formula  symmetry  functional  remark  formation energy [eV atom⁻¹]  expt.
Pb2HfSnO6  P4/mmm  MS2  doubtful: it includes the strain energy of another functional's geometry  -2.12  -
ordered Hg0.5Mg0.5Se  P63mc  PBEsol  -  -0.69  -
D03 triiron aluminide  -  PBE  -  -0.19  formation enthalpy -78 kJ/mol (assessed experimental data)
Cd6S3SeTe2  P3m1  r2SCAN+D3(BJ)  doubtful: it includes the strain energy of another functional's geometry  -0.65  -